First-principles data

crystal, symmetry, case, experimental value, theory, remark, result
MgTiW3N6, P-31m, -, -, r²SCAN, -, atomic volume 10 Å³ per atom
rock-salt sodium fluoride, Fm-3m, -, "formation enthalpy -575.4 kJ/mol, or -2.982 eV/atom (298 K, NIST-JANAF thermochemical tables)", r²SCAN, -, formation energy -3.0 eV atom⁻¹
CsZr4N5, R-3m, -, -, r2SCAN+rVV10, -, computed bandgap energy 0.0 eV
ZnBeS2, Pmc21, -, -, "r2SCAN, of the electrons alone, at long wavelengths", -, optical refractive index 2.281; n_max − n_min 0.039
NaHgPO4, Cmcm, -, -, r²SCAN, -, bulk modulus B0 77 GPa
NaLaSiSe4, P21, H_i, -, "the study of a defect (r2SCAN+rVV10, against HSE06's band edges)", -, "E_f(defect) at EF = (EV + EC)/2 for the most favorable chemical potentials 1.80 eV; ΔE_form(H_i, q = +1) at the VBM 0.28 eV"
SrAl4(101) slab, I4/mmm, -, -, r2SCAN+rVV10, -, surface formation energy 1.0 J/m²
CuKrAt, P4/nmm, -, -, r2SCAN+D4, -, crystal density 5.56 g/cm3; formation energy with respect to competing phases 38 meV atom⁻¹
RbPb2F5, I4/mcm, -, -, r2SCAN+rVV10, -, crystal density 6.77 g/cm3; formation energy with respect to competing phases 62 meV atom⁻¹; cohesion energy 4.05 eV atom⁻¹
Pt13Cu2Zn5, P4/mmm, -, -, r²SCAN, -, atomic volume 14 Å³ per atom
SiO2 of zeolite framework type ATO at a temperature of 390 K and a pressure of 8 bar, -, "10% CF4 in N2, emptied to 0.02 bar", -, our DFT code (r2SCAN-D4), -, desorption percentage 95.5 %
Al-doped 4H-SiC (10^20.2 cm⁻³) grown at 2100 °C with an anion share of 0.8, -, -, -, VASP (PBEsol), "in holes, at the solubility limit", log10 of the doping limit in cm⁻³ 20.59